## Ca$_3$S$_2$Cl$_2$ [C2/m]
r²SCAN+rVV10 results
number of electrons in occupied 3p states per S atom: 5.4
centroid of the occupied S 3p PDOS (E$_{VBM}$ = 0): -0.81 eV
number of electrons in occupied 3p states per Cl atom: 5.8
centroid of the occupied Cl 3p PDOS (E$_{VBM}$ = 0): -3.03 eV

## ordered Hf$_{0.5}$Ti$_{0.5}$Nb [F$\bar{4}$3m]
r2SCAN results
average Bader volume of Hf: 18.6 Å³
average Bader volume of Ti: 13.3 Å³
average Bader volume of Nb: 22.0 Å³

## Sc$_3$RhIr$_2$ [P$\bar{3}$m1]
r2SCAN results
Sc 3d PDOS at E$_F$ (states/eV/Sc atom): 0.12
Rh 4d PDOS at E$_F$ (states/eV/Rh atom): 0.43
Ir 5d PDOS at E$_F$ (states/eV/Ir atom): 0.23

## FeIr$_4$CuGa$_2$ [P4/mmm]
r2SCAN results
μ_0M_s: 0.48 T
P(E$_F$): -10 %

## ScW$_6$Mo$_5$ [Immm]
r2SCAN results
ρλ along the worst axis: 10.8 ×10⁻¹⁶ Ω m²

## Sr2AgNpO6 [C2/m]
r2SCAN results
number of electrons in occupied 4d states per Ag atom: 9.4
centroid of the occupied Ag 4d PDOS (E$_{VBM}$ = 0): -3.69 eV
number of electrons in occupied 6d states per Np atom: 1.7
centroid of the occupied Np 6d PDOS (E$_{VBM}$ = 0): -4.17 eV
number of electrons in occupied 5f states per Np atom: 3.7
centroid of the occupied Np 5f PDOS (E$_{VBM}$ = 0): -2.06 eV

## AgGeTe$_3$ [Cc]
r²SCAN+rVV10 results
energy spacing of the two uppermost valence bands: 0.00 eV

## FrS$_2$AtO$_8$ [C2/m]
HSE06 results
calculated energy gap: 3.94 eV

## Cu$_2$Si$_2$As$_3$P [C2]
r2SCAN results
interband imaginary permittivity ε″ at 3 eV: 7.7
interband imaginary permittivity ε″ at 5 eV: 9.8

## LaNi$_2$RuGa$_4$ [R$\bar{3}$m]
r2SCAN results
modulus of rigidity (G): 59.6 GPa
Young's modulus E: 152 GPa
transverse contraction ratio: 0.28
calculated density: 7.97 g/cm³
bulk modulus: 111 GPa
universal anisotropy: 1.1

## CsTlCeF$_6$ [P312]
r2SCAN results
mean atomic volume: 25.0 Å3/atom

## TiCl3 [C2/c]
r²SCAN+U+rVV10 shifted to the HSE06 gap results
refractive index extrapolated to infinite wavelength: 1.93
electronic contribution to the dielectric constant: 3.74
index of refraction at 589 nm: 2.00
birefringence in the long-wavelength limit: 0.138
refractive-index anisotropy at 589 nm: 0.186
photon energy hν at the 1 per micron onset of direct absorption: 2.67 eV
measured: TiCl3 (P63/mcm): refractive index 1.85 (at 700 nm, optical interference during film growth)

## Rh$_5$SnP [P4/mmm]
r2SCAN results
Rh 4d PDOS at E$_F$ (states/eV/Rh atom): 0.86
Sn 5s PDOS at E$_F$ (states/eV/Sn atom): 0.054
Sn 5p PDOS at E$_F$ (states/eV/Sn atom): 0.15
P 3p PDOS at E$_F$ (states/eV/P atom): 0.24

## MnAl$_3$ [P4$_2$/mnm]
r2SCAN results
longitudinal wave velocity: 7.31 km s⁻¹
shear sound velocity: 4.49 km s⁻¹
average sound velocity: 4.95 km s⁻¹
T$_D$: 582 K
theoretical minimum κ$_L$: 1.4 W/mK

## C$_{10}$H$_{12}$ClNO [P$\bar{1}$]
r²SCAN+rVV10 results
EFG tensor eigenvalue V$_{zz}$ for O: -14.6 ×10²¹ V/m²
η$_Q$(O): 0.36
absolute value of eQV_zz/h at the oxygen nucleus: 9.06 MHz
highest NQR transition frequency for O: 2.65 MHz
EFG tensor eigenvalue V$_{zz}$ for N: -7.15 ×10²¹ V/m²
η$_Q$(N): 0.38

## ThTcAl [Pnma]
r2SCAN results
average Bader volume of Th: 23.7 Å³
average Bader volume of Tc: 26.9 Å³
average Bader volume of Al: 11.7 Å³